(11-20) In2 N1 P1 surface [P3m1], 5.7 Å thick | PBEsol+D3(BJ) | computed energy band gap 0.6 eV
(001) rutile germanium(IV) oxide surface, 8.7 Å thick | HSE06@PBE | computed energy band gap 2.1 eV; vs lab value: bulk GeO2 (rutile, P42/mnm): band gap 4.68 eV
S3 Se1 Sn2 [Cm], 2D sheet, number of layers: 2 | r²SCAN+D3(BJ) | computed energy band gap 1.4 eV
As2 Ga3 Sb1 [Imm2] | GGA-PBE | computed energy band gap 0.0 eV
(11-20) As1 Be1 Ge1 P1 surface [R3m], 9.4 Å thick | GGA-PBEsol | computed energy band gap 0.0 eV
(010) Cd3 S2 Se1 surface [Imm2], 6.3 Å thick | TPSS | computed energy band gap 1.7 eV
(110) fcc thorium surface, 10.5 Å thick | GGA-PBEsol | computed energy band gap 0.0 eV; vs lab value: bulk Th (Fm-3m): band gap 0 eV (a metal, no gap)
(100) Al2 Ru1 surface [I4/mmm], 9.4 Å thick | RPBE | computed energy band gap 0.0 eV; vs lab value: bulk Al2 Ru1 (Fddd): band gap 0.3 eV (polycrystal, 95% dense, Arrhenius fit of resistivity above 500 K)
HfTa2C3 [Immm], (001) surface, 9.6 Å film | GGA-PBEsol | computed energy band gap 0.0 eV
B1 calcium monoselenide | PBE0@PBE | computed energy band gap 3.9 eV; vs lab value: band gap 3.85 eV (NaCl structure, 2 K, indirect, X-Gamma)
Pt3 Sc2 Si2, slab model of the (010) surface, ca. 9 Å thick, outermost scandium exchanged for hafnium | GGA-PBE | computed energy band gap 0.0 eV
Cd1 Hg1 S1 Te1 [R3m] | r²SCANh (remark: doubtful: the k-mesh, or the interpolation on it, may be too coarse) | computed energy band gap 0.3 eV